Relaxed structures from a DFT study of Pd on Al's site in LaAlO3 (R-3c)

They can include metastable forms and reference structures, such as a clean host or a free molecule. Learned potentials proposed many of the starting structures, and made any amorphous part.

A periodic cell (Al15La16O48Pd, net moment 1 μB), relaxed in DD-RSH-CAM with forces of up to 0.11 eV/Å left:
80
Lattice="-5.3688 3.0997 8.7405 -5.3688 -3.0997 -8.7405 0 -6.1993 8.7405" pbc="T T T"
La -5.385 -3.068 -5.446
Al -2.685 -1.55 -4.369
O -6.706 -2.434 -3.357
O -5.183 -4.644 -3.28
O -4.019 -2.219 -3.189
Al -5.368 -3.104 -2.186
O -6.721 -3.985 -1.183
La -5.387 -6.172 -1.073
La -8.04 -1.574 -1.105
O -5.564 -1.556 -1.092
La -2.736 -1.564 -1.099
O -4.032 -3.767 -1.013
Al -2.685 -4.65 0.001
Al -5.369 0 0.001
Pd -0.001 0 0.001
O -6.708 -5.551 0.993
O -2.425 -3.048 1.034
O -9.355 -1.033 0.972
O -4.032 -0.889 1.017
O -7.82 -3.125 1.122
La -5.366 -3.097 1.092
O -4.996 -7.584 1.196
O -4.005 -5.181 1.246
O -6.705 -0.659 1.179
O -1.383 -0.565 1.294
Al -5.354 -6.139 2.227
Al -8.035 -1.562 2.201
Al -2.703 -1.562 2.201
O -6.721 -7.11 3.179
O -4.033 -2.484 3.163
O -9.393 -2.445 3.2
O -8.313 0.032 3.22
La -8.084 -4.642 3.286
O -5.642 -4.632 3.295
La -2.67 -4.636 3.292
La -5.374 0.001 3.273
O -2.917 -0.025 3.32
O -6.709 -2.166 3.389
O -1.347 -2.215 3.359
O -4.019 -6.763 3.458
Al -5.37 -3.1 4.371
Al -0.001 -3.1 4.371
Al -2.685 1.55 4.371
O -6.721 0.563 5.284
O -7.82 -6.174 5.423
O -9.392 -3.984 5.383
O -4.031 -4.033 5.354
O -5.097 -1.569 5.447
La -5.363 -6.2 5.47
O -2.424 -6.232 5.521
O -1.346 -3.756 5.541
La -8.071 -1.563 5.451
La -2.653 -1.56 5.457
O -6.707 -3.715 5.581
O -4.017 0.909 5.563
Al -8.036 -4.638 6.541
Al -2.705 -4.638 6.54
Al -5.385 -0.061 6.515
O -9.357 -5.635 7.448
O -6.735 -1.018 7.495
O -5.744 1.384 7.546
O -4.035 -5.54 7.563
O -2.92 -3.075 7.62
O -6.708 -5.311 7.726
O -8.315 -3.152 7.708
La -5.375 -3.102 7.652
O -4.031 -0.649 7.75
O -1.384 -5.168 7.77
Al -2.685 -1.55 8.741
La -8.005 -4.635 9.84
O -5.177 -4.644 9.835
La -2.699 -4.625 9.846
O -6.707 -2.433 9.756
La -5.354 -0.028 9.815
O -4.019 -2.214 9.925
Al -5.37 -3.096 10.929
O -6.721 -3.981 11.931
O -5.555 -1.556 12.023
O -4.032 -3.765 12.099
La -5.352 -3.134 14.188

A periodic cell (Al15La16O48Pd, charge -1, net moment 2 μB), relaxed in DD-RSH-CAM:
80
Lattice="-5.3688 3.0997 8.7405 -5.3688 -3.0997 -8.7405 0 -6.1993 8.7405" pbc="T T T"
La -5.387 -3.086 -5.48
Al -2.685 -1.55 -4.369
O -6.7 -2.439 -3.364
O -5.176 -4.639 -3.281
O -4.014 -2.208 -3.18
Al -5.368 -3.102 -2.186
O -6.709 -3.997 -1.181
La -5.387 -6.207 -1.08
O -5.571 -1.559 -1.092
La -8.051 -1.542 -1.081
La -2.725 -1.544 -1.084
O -4.022 -3.755 -1.015
Al -2.685 -4.65 0.001
Al -5.37 0 0.001
Pd -0.001 0 0.001
O -6.715 -5.601 0.966
O -2.432 -3.061 1.041
O -9.278 -1.113 1.022
O -4.059 -0.904 1.023
La -5.355 -3.106 1.082
O -4.978 -7.59 1.187
O -4.014 -5.185 1.24
O -7.762 -3.175 1.156
O -6.693 -0.653 1.183
O -1.481 -0.577 1.376
Al -5.358 -6.155 2.216
Al -8.015 -1.584 2.213
Al -2.724 -1.564 2.225
O -6.721 -7.159 3.145
O -9.38 -2.466 3.222
O -4.034 -2.51 3.165
O -8.308 0.025 3.24
La -8.091 -4.656 3.276
O -5.661 -4.647 3.287
La -2.66 -4.646 3.285
La -5.385 0.015 3.274
O -6.695 -2.154 3.401
O -1.345 -2.223 3.371
O -2.977 -0.045 3.384
O -4.022 -6.768 3.45
Al -5.37 -3.1 4.371
Al -0.001 -3.1 4.371
Al -2.685 1.55 4.371
O -4.045 -4.045 5.341
O -6.718 0.568 5.292
O -7.761 -6.155 5.359
O -9.394 -3.977 5.372
La -5.354 -6.214 5.469
O -2.431 -6.225 5.502
O -1.359 -3.734 5.52
La -8.08 -1.554 5.457
O -5.079 -1.554 5.455
La -2.648 -1.545 5.467
O -6.706 -3.689 5.578
O -4.018 0.958 5.598
Al -8.016 -4.636 6.518
Al -2.724 -4.617 6.529
Al -5.381 -0.045 6.526
O -9.259 -5.623 7.367
O -6.726 -1.014 7.502
O -4.046 -5.547 7.559
O -2.978 -3.025 7.586
O -5.762 1.391 7.554
O -6.68 -5.296 7.719
O -1.462 -5.087 7.72
O -8.308 -3.138 7.702
La -5.385 -3.094 7.662
O -4.024 -0.599 7.776
Al -2.685 -1.55 8.741
La -8.015 -4.655 9.826
La -2.689 -4.657 9.823
O -5.168 -4.641 9.834
O -6.717 -2.446 9.758
La -5.353 0.005 9.822
O -4.03 -2.203 9.924
Al -5.371 -3.098 10.929
O -6.725 -3.991 11.922
O -5.563 -1.561 12.023
O -4.038 -3.761 12.106
La -5.351 -3.114 14.222

A periodic cell (Al15La16O48Pd, charge -3), relaxed in DD-RSH-CAM:
80
Lattice="-5.3688 3.0997 8.7405 -5.3688 -3.0997 -8.7405 0 -6.1993 8.7405" pbc="T T T"
La -5.369 -3.097 -5.714
Al -5.365 -6.193 -4.348
Al -8.049 -1.556 -4.348
Al -2.692 -1.553 -4.348
O -5.222 -4.658 -3.258
O -6.792 -2.443 -3.253
O -4.087 -2.189 -3.251
Al -5.367 -3.101 -2.191
O -6.626 -4.011 -1.09
O -3.953 -3.728 -1.085
O -5.527 -1.559 -1.085
La -5.379 -6.246 -1.038
La -8.071 -1.525 -1.046
La -2.659 -1.527 -1.038
O -6.817 -5.579 1.055
O -4.1 -5.201 1.144
O -7.824 -3.139 1.136
La -5.369 -3.101 1.05
O -2.492 -3.113 1.054
O -4.173 -0.945 1.134
O -6.789 -0.598 1.059
O -5.129 -7.614 1.224
O -9.406 -1.05 1.234
O -1.571 -0.626 1.236
Al -5.371 -6.155 2.216
Al -8.015 -1.569 2.216
Al -2.719 -1.573 2.215
O -3.925 -2.549 3.25
O -6.653 -7.135 3.277
La -8.068 -4.67 3.258
O -5.615 -4.635 3.262
La -2.655 -4.649 3.257
O -1.238 -2.197 3.28
O -6.573 -2.122 3.258
O -8.223 0.023 3.282
La -5.378 0.028 3.26
O -3.936 -6.749 3.374
O -9.244 -2.523 3.375
O -2.927 -0.039 3.38
Al -5.368 -3.098 4.356
O -7.858 -6.164 5.405
O -4.155 -4.09 5.413
O -1.461 -3.724 5.412
O -6.83 -3.645 5.421
O -5.105 -1.553 5.414
O -6.777 0.587 5.401
La -5.354 -6.257 5.475
O -2.481 -6.203 5.504
O -9.498 -4.047 5.505
La -8.114 -1.537 5.477
La -2.639 -1.511 5.478
O -4.12 0.952 5.509
Al -7.966 -4.62 6.533
Al -2.75 -4.59 6.532
Al -5.39 -0.088 6.532
O -6.4 -5.216 7.495
O -3.013 -2.935 7.5
O -6.688 -1.161 7.489
O -3.918 -5.594 7.666
O -8.273 -3.115 7.675
La -5.365 -3.1 7.65
O -3.939 -0.581 7.677
O -8.757 -5.559 7.809
O -1.54 -4.831 7.802
O -5.827 1.064 7.806
Al -5.35 -6.18 8.72
Al -8.05 -1.576 8.718
Al -2.708 -1.537 8.72
La -8.133 -4.679 9.83
La -2.621 -4.702 9.827
O -5.188 -4.647 9.828
O -6.802 -2.479 9.83
O -4.112 -2.166 9.835
La -5.356 0.079 9.825
Al -5.369 -3.099 10.868
O -6.637 -4.008 12
O -3.955 -3.745 12.006
O -5.522 -1.555 12.005
La -5.371 -3.102 14.006
Pd -5.345 -3.116 16.487

A periodic cell (Al15La16O48Pd, charge -2, net moment 1 μB), relaxed in HSE06:
80
Lattice="-5.3688 3.0997 8.7405 -5.3688 -3.0997 -8.7405 0 -6.1993 8.7405" pbc="T T T"
La -5.387 -3.088 -5.632
Al -2.692 -1.555 -4.383
O -5.249 -4.647 -3.289
O -4.115 -2.195 -3.294
O -6.816 -2.43 -3.235
Al -5.37 -3.099 -2.205
La -5.363 -6.195 -1.055
O -6.612 -4.012 -1.086
O -3.944 -3.745 -1.125
La -8.024 -1.554 -1.083
O -5.498 -1.551 -1.093
La -2.716 -1.553 -1.06
O -2.484 -3.069 1.008
O -6.842 -0.582 1.013
O -6.811 -5.557 1.089
O -4.106 -5.162 1.138
O -7.837 -3.123 1.109
La -5.377 -3.095 1.08
O -5.116 -7.567 1.203
O -9.47 -1.096 1.221
O -4.224 -0.955 1.172
O -1.664 -0.514 1.264
Al -5.367 -6.134 2.225
Al -8.024 -1.569 2.199
Al -2.742 -1.563 2.225
La -2.638 -4.669 3.249
O -1.202 -2.18 3.204
O -6.558 -2.112 3.226
O -8.252 0.028 3.23
O -6.647 -7.168 3.263
O -3.934 -6.742 3.348
La -8.087 -4.674 3.26
O -5.62 -4.644 3.301
O -3.898 -2.59 3.261
La -5.391 0.052 3.26
O -9.226 -2.527 3.376
O -2.964 -0.065 3.444
Al -5.368 -3.092 4.354
Al -0.007 -3.096 4.361
O -7.824 -6.121 5.347
O -1.536 -3.677 5.318
La -5.359 -6.247 5.443
O -6.85 -3.603 5.419
O -5.092 -1.536 5.387
O -6.809 0.542 5.365
O -2.5 -6.226 5.48
O -4.183 -4.077 5.484
O -9.558 -4.045 5.547
La -8.114 -1.526 5.452
La -2.645 -1.525 5.462
O -4.147 1.042 5.559
Al -7.959 -4.605 6.506
Al -2.713 -4.619 6.503
Al -5.401 -0.095 6.505
O -6.389 -5.215 7.49
O -1.245 -5.041 7.451
O -6.656 -1.172 7.508
O -2.873 -3.052 7.606
O -3.931 -0.628 7.64
O -8.823 -5.601 7.673
O -3.831 -5.587 7.726
O -8.276 -3.133 7.699
La -5.327 -3.109 7.65
O -5.873 1.127 7.691
Al -5.348 -6.179 8.731
Al -8.048 -1.568 8.716
Al -2.687 -1.539 8.733
La -8.118 -4.663 9.779
O -5.197 -4.637 9.824
La -2.632 -4.647 9.797
O -4.117 -2.166 9.827
La -5.386 0.019 9.781
O -6.808 -2.461 9.855
Al -5.369 -3.103 10.914
O -6.622 -4.002 12.03
O -3.945 -3.756 11.996
O -5.501 -1.571 12.036
Al -2.702 -4.638 13.126
La -5.399 -3.075 14.226
Pd -5.298 -3.187 17.224

A periodic cell (Al15La16O48Pd, net moment 1 μB), relaxed in HSE06:
80
Lattice="-5.3688 3.0997 8.7405 -5.3688 -3.0997 -8.7405 0 -6.1993 8.7405" pbc="T T T"
La -5.381 -3.124 -5.455
Al -2.684 -1.55 -4.369
O -5.267 -4.586 -3.363
O -4.12 -2.159 -3.275
O -6.805 -2.378 -3.196
Al -5.364 -3.098 -2.187
O -3.926 -3.82 -1.178
La -5.349 -6.17 -1.11
O -6.61 -4.047 -1.097
La -8.009 -1.584 -1.105
La -2.691 -1.572 -1.078
O -5.465 -1.612 -1.01
Al -2.684 -4.65 0.001
Al -5.368 -0.001 0.001
Pd 0.001 -0.001 0.001
O -5.152 -7.577 0.964
O -7.941 -3.042 1.011
O -2.561 -3.026 0.985
O -6.883 -0.569 1.037
O -4.12 -5.197 1.131
La -5.377 -3.101 1.096
O -6.814 -5.483 1.176
O -4.245 -0.884 1.245
O -1.669 -0.516 1.2
O -9.56 -0.925 1.292
Al -5.369 -6.177 2.202
Al -8.033 -1.561 2.2
Al -2.742 -1.569 2.227
O -6.613 -7.223 3.215
O -3.925 -6.905 3.205
O -1.216 -2.257 3.178
O -6.568 -2.241 3.164
La -8.048 -4.651 3.268
La -2.668 -4.676 3.28
O -3.905 -2.582 3.29
O -9.255 -2.525 3.315
La -5.382 0.013 3.285
O -5.518 -4.732 3.394
O -8.154 -0.063 3.363
O -2.88 -0.105 3.461
Al -5.368 -3.1 4.371
Al 0.001 -3.1 4.371
Al -2.684 1.549 4.371
O -7.856 -6.096 5.281
O -5.218 -1.468 5.349
O -2.582 -6.137 5.379
O -1.48 -3.676 5.427
La -5.354 -6.212 5.458
O -6.831 -3.617 5.453
La -8.07 -1.525 5.462
La -2.688 -1.549 5.474
O -6.811 0.704 5.537
O -4.123 1.022 5.528
O -4.167 -3.959 5.578
O -9.52 -3.944 5.565
Al -7.994 -4.631 6.515
Al -2.703 -4.64 6.543
Al -5.367 -0.023 6.541
O -1.176 -5.275 7.45
O -9.068 -5.684 7.542
O -6.492 -5.317 7.498
La -5.358 -3.102 7.646
O -6.616 -1.004 7.612
O -3.923 -0.718 7.567
O -3.853 -5.633 7.705
O -2.795 -3.158 7.731
O -8.174 -3.175 7.757
O -5.584 1.377 7.779
Al -2.684 -1.551 8.741
La -8.045 -4.628 9.82
O -5.272 -4.588 9.752
La -2.728 -4.616 9.846
O -4.127 -2.152 9.84
O -6.81 -2.379 9.92
La -5.387 -0.028 9.853
Al -5.372 -3.103 10.93
O -3.931 -3.823 11.938
O -6.617 -4.041 12.017
O -5.47 -1.614 12.105
La -5.355 -3.078 14.197

A periodic cell (Al15La16O48Pd, charge -2, net moment 1 μB), relaxed in DD-RSH-CAM with forces of up to 0.12 eV/Å left:
80
Lattice="-5.3688 3.0997 8.7405 -5.3688 -3.0997 -8.7405 0 -6.1993 8.7405" pbc="T T T"
La -5.384 -3.083 -5.641
Al -2.696 -1.558 -4.382
O -5.25 -4.652 -3.282
O -4.119 -2.197 -3.296
O -6.817 -2.435 -3.236
Al -5.37 -3.101 -2.206
La -5.361 -6.192 -1.059
O -6.61 -4.008 -1.085
O -3.942 -3.738 -1.125
La -2.718 -1.552 -1.06
La -8.016 -1.544 -1.087
O -5.499 -1.548 -1.099
Al -8.054 -4.637 -0.009
O -2.488 -3.081 1.014
O -6.833 -0.585 1.015
O -6.812 -5.556 1.087
O -4.103 -5.172 1.13
O -7.836 -3.128 1.112
La -5.377 -3.098 1.078
O -5.131 -7.562 1.218
O -9.453 -1.103 1.225
O -4.221 -0.959 1.164
O -1.665 -0.533 1.268
Al -5.365 -6.13 2.225
Al -8.022 -1.573 2.2
Al -2.746 -1.562 2.226
La -2.643 -4.66 3.244
O -1.208 -2.176 3.212
O -6.563 -2.116 3.232
O -8.247 0.029 3.23
O -6.649 -7.151 3.275
O -3.929 -6.744 3.345
La -8.08 -4.67 3.261
O -5.606 -4.639 3.294
O -3.904 -2.576 3.265
La -5.391 0.05 3.261
O -9.233 -2.528 3.377
O -2.962 -0.054 3.44
Al -5.369 -3.091 4.356
Al -0.01 -3.093 4.36
O -1.532 -3.68 5.317
La -5.357 -6.245 5.444
O -7.83 -6.132 5.366
O -6.848 -3.62 5.417
O -5.101 -1.537 5.392
O -6.815 0.545 5.369
O -2.506 -6.226 5.475
O -9.56 -4.052 5.539
O -4.179 -4.071 5.484
La -8.113 -1.532 5.451
La -2.65 -1.525 5.462
O -4.151 1.039 5.556
Al -7.962 -4.609 6.511
Al -2.709 -4.619 6.5
Al -5.404 -0.093 6.509
O -1.256 -5.039 7.449
O -6.385 -5.214 7.496
O -6.657 -1.178 7.506
O -2.872 -3.046 7.602
O -3.927 -0.625 7.643
O -8.822 -5.583 7.686
O -3.833 -5.582 7.726
O -8.274 -3.124 7.687
La -5.322 -3.11 7.652
O -5.873 1.115 7.697
Al -5.345 -6.176 8.732
Al -8.044 -1.572 8.71
La -8.121 -4.667 9.781
La -2.623 -4.653 9.789
O -5.194 -4.639 9.831
O -4.116 -2.168 9.828
La -5.389 0.018 9.78
O -6.808 -2.47 9.853
Al -5.366 -3.104 10.909
O -6.62 -3.999 12.033
O -3.947 -3.745 12.004
O -5.506 -1.57 12.031
Al -2.701 -4.635 13.127
La -5.408 -3.078 14.188
Pd -5.296 -3.185 17.229

A periodic cell (Al15La16O48Pd, atomic moments summing to 1 μB), relaxed in r2SCAN:
80
Lattice="-5.3688 3.0997 8.7405 -5.3688 -3.0997 -8.7405 0 -6.1993 8.7405" pbc="T T T"
La -5.388 -3.121 -5.46
O -5.298 -4.59 -3.358
O -4.108 -2.187 -3.281
O -6.793 -2.357 -3.2
Al -5.366 -3.097 -2.189
O -3.941 -3.837 -1.176
La -5.353 -6.173 -1.111
O -6.623 -4.021 -1.095
La -8.015 -1.576 -1.103
La -2.688 -1.561 -1.079
O -5.439 -1.605 -1.019
Al -2.685 -4.649 -0.001
Al -5.37 0 -0.001
Pd -0.001 0 -0.001
O -5.177 -7.568 0.969
O -7.971 -3.047 1.017
O -2.586 -3.027 0.986
O -6.876 -0.591 1.028
O -4.109 -5.215 1.131
La -5.376 -3.099 1.092
O -6.802 -5.463 1.17
O -4.237 -0.867 1.244
O -1.667 -0.531 1.196
O -9.547 -0.913 1.3
Al -5.371 -6.172 2.204
Al -8.03 -1.56 2.2
Al -2.745 -1.571 2.227
O -6.627 -7.2 3.214
O -3.941 -6.923 3.207
O -6.579 -2.256 3.162
O -1.227 -2.274 3.174
La -2.669 -4.676 3.279
La -8.05 -4.647 3.266
O -3.913 -2.564 3.292
O -9.263 -2.499 3.322
La -5.384 0.016 3.282
O -5.497 -4.727 3.389
O -8.126 -0.054 3.353
O -2.856 -0.102 3.457
Al -2.685 -7.748 4.37
Al -5.37 -3.099 4.37
Al -0.001 -3.099 4.369
Al -2.685 1.55 4.369
O -7.884 -6.096 5.282
O -5.241 -1.47 5.35
O -2.612 -6.144 5.386
O -1.475 -3.699 5.417
O -6.826 -3.635 5.448
La -5.355 -6.216 5.456
La -2.688 -1.552 5.473
La -8.069 -1.524 5.459
O -6.798 0.725 5.531
O -4.112 1.001 5.524
O -9.512 -3.925 5.564
O -4.16 -3.943 5.576
Al -7.994 -4.628 6.512
Al -2.708 -4.638 6.539
Al -5.368 -0.026 6.535
O -1.192 -5.286 7.439
O -9.072 -5.668 7.543
O -6.501 -5.33 7.496
La -5.363 -3.096 7.646
O -6.631 -0.982 7.608
O -3.936 -0.734 7.568
O -3.864 -5.606 7.711
O -2.767 -3.151 7.722
O -8.153 -3.171 7.753
O -5.562 1.369 7.77
Al -2.685 -1.549 8.74
La -8.052 -4.635 9.818
O -5.3 -4.593 9.757
La -2.724 -4.621 9.842
O -4.116 -2.177 9.834
La -5.385 -0.027 9.849
O -6.798 -2.361 9.914
Al -5.373 -3.101 10.927
O -3.947 -3.842 11.94
O -6.63 -4.013 12.019
O -5.44 -1.608 12.097
La -5.349 -3.079 14.198
